Simulation summary

r2SCAN gives rutile MgF2 (P42/mnm) (-1% biaxial strain in the (001) plane) (remark: without LO-TO splitting) a highest zone-center phonon of 539 cm⁻¹. Experiment gives unstrained MgF2 (rutile, P42/mnm) a highest zone-centre phonon of 511.2 cm⁻¹ (single crystal, 300 K, Raman spectroscopy).
PBEsol gives AuAlTeSe (P4mm) (4 GPa) a volume of 20.8 Å³ per atom.
EAM (force field) gives FeNi5Al2 (I4/mmm) an elastic constant C44 of 61.78 GPa, a Poisson's ratio (Hill average) of 0.329, a longitudinal speed of sound in a polycrystal of 4.602 km/s, a transverse speed of sound in a polycrystal of 2.325 km/s and an elastic Debye temperature of 336.5 K.
PBEsol gives URh2Si2 (Fmmm) ((110) plane strained biaxially by +0.75%) a lattice constant a of 5.591 Å, a lattice constant b of 5.657 Å, a lattice constant c of 10.06 Å, a density of 10.44 g/cm³, a mean distance to the nearest neighbour of 2.504 Å and a shortest distance from Si to its first shell of neighbours of 2.345 Å.
PBEsol gives Ta2V2CrRh (P-1) a formation energy of -0.14 eV per atom.
rev-vdW-DF2 gives SnSe (P6_3/mmc) a longitudinal speed of sound in a polycrystal of 3.518 km/s, a transverse speed of sound in a polycrystal of 1.847 km/s and an elastic Debye temperature of 203.2 K. When SnSe (Pnma) is measured, the longitudinal speed of sound is 2730 m/s (ultrasonic pulse echo), the transverse speed of sound is 1250 m/s (ultrasonic pulse echo) and the Debye temperature is 189 K (polycrystal, calorimetric, T^3 term of the low-temperature heat capacity).
r2SCAN gives Zn3GeS2Se2 (Cmmm) a reflectance at 589 nm of 37.91 %, a refractive index at 589 nm of 3.111, an extinction coefficient at 589 nm of 1.772, a refractive index at 193 nm of 1.319 and an extinction coefficient at 193 nm of 2.139.
PBEsol+DMFT gives Co4Ni (Immm) ((100) plane strained biaxially by -2%) a largest lasting moment of a d shell in the paramagnet of 0.724 μB, a largest instantaneous moment of a d shell of 1.591 μB and a mass enhancement of the quasiparticles of 2.051.
r2SCAN gives RbRuF6 (R-3m) a magnetic moment of 0.38 μB per atom.
WC gives HfCuIn (P-62m) a density of states within about 0.2 eV of the Fermi level of 0.341 states/eV per atom.
MACE-MPA-0 (machine-learned potential) gives Ti2MoNi (P4/mmm) an elastic constant C44 of 35.46 GPa, a Poisson's ratio (Hill average) of 0.359, a longitudinal speed of sound in a polycrystal of 5.268 km/s, a transverse speed of sound in a polycrystal of 2.467 km/s and an elastic Debye temperature of 336.5 K.
PBEsol predicts that AsTe (Fm-3m) (+0.5% uniaxial strain along [001]) has a density of states within about 0.2 eV of the Fermi level of 0.503 states/eV per atom, a mean Fermi velocity of 15.62 10⁵ m/s, an energy relative to the unstrained cell of 0.212 meV/atom and a uniaxial stress, positive in tension of 0.698 GPa.
LDA predicts that Sr2CaRuO6 (I4/m) has a volume of 12.9 Å³ per atom.
PET-OMat-S (machine-learned potential) gives VRhAuZn (I-4m2) a shear modulus (Hill average) of 57.17 GPa, a Young's modulus (Hill average) of 152.8 GPa, an elastic constant C11 of 193.0 GPa, an elastic constant C12 of 140.7 GPa, an elastic constant C13 of 122.0 GPa and an elastic constant C33 of 247.8 GPa.
rev-vdW-DF2 predicts that TiSeS4 (P2/m) ((100) plane strained biaxially by -2.4%) has an onset of strong absorption (10 per μm) of 0.944 eV, a reflectance at 589 nm of 40.44 %, a refractive index at 589 nm of 3.571, an extinction coefficient at 589 nm of 1.757, a refractive index at 193 nm of 0.709 and an extinction coefficient at 193 nm of 1.808.
rev-vdW-DF2 predicts that BiSe2 (C2/m) (-3.6% uniaxial strain along [010]) has a hole mass (harmonic mean over directions) of 0.223 m_e, an energy relative to the unstrained cell of 6.542 meV/atom and a uniaxial stress, positive in tension of -2.115 GPa.
LDA predicts that W8Re (I4/mmm) has a volume of 15.3 Å³ per atom.
r2SCAN gives VCrAs2 (Pmc2_1) a formation energy of -0.30 eV per atom.
MACE-MPA-0 (machine-learned potential) predicts that V4Mn3Ru (Pmmm) has a bulk modulus of 229 GPa.
HSE06 predicts that BaLa2Nb2O9 (I4/mmm) (+1% uniaxial strain along [100]) has a lattice constant c of 24.96 Å, a density of 6.230 g/cm³, a mean distance to the nearest neighbour of 2.116 Å, a shortest distance from O to its first shell of neighbours of 1.822 Å, a longest distance from O to its first shell of neighbours of 2.354 Å and a mean transverse strain of -0.306 %.
PBEsol gives BaZnGe2O6 (R-3) (remark: without LO-TO splitting) a highest zone-center phonon of 627 cm⁻¹.
HSE06 gives Pd2CuSn (Fm-3m) a density of states within about 0.2 eV of the Fermi level of 0.296 states/eV per atom and a mean Fermi velocity of 11.88 10⁵ m/s.
v2-sregTM gives Mg2AlSi2 (Immm) (+1.6% uniaxial strain parallel to [010]) a calculated band gap of 0.00 eV.
N12 gives Hf2CN (C2/m) (4.5 GPa) a volume of 11.4 Å³ per atom.